Computed values

1. PtSSe5Sn2 (space group No. 8): DFT (PBE) electron band mass 0.51 mₑ
2. AuPd (space group No. 166): PBE+rVV10L density of states N(E) averaged over approximately EF ± 0.4 eV 0.679 states/eV per atom
3. S8SnTi3 (space group No. 164), free-standing 2D crystal, 2-layer stack: optB88-vdW electron work function 6.56 eV
4. gallium(III) antimonide, neutral Ga on the Sb site (Ga_Sb), 32-atom host supercell: DFT (PBE) theoretical E_LUMO − E_HOMO 0.000 eV
5. ordered Hf0.2Ti0.8N (space group No. 87), (001) surface plane, 8.7 Å slab: PET-OMat-S (machine-learned potential) E_surf 1.10 J/m^2
6. zirconium(IV) selenide (space group No. 29), neutral Se vacancy (V_Se) (3-fold site), 24-site supercell, μ_Se at the Se-rich limit: BLYP (remark: doubtful: it includes the strain energy of another functional's geometry) defect formation energy 2.61 eV
7. B1 hafnium(III) nitride: DFT (r2SCAN) mean atomic volume 11.6 Å^3/atom; vs experimental value: volume = 11.53 Å³/atom (diffraction)
8. 1T-VTe2 (space group P-3m1): r2SCAN+rVV10 (remark: doubtful: it includes the strain energy of another functional's geometry) heat of formation -0.43 eV per atom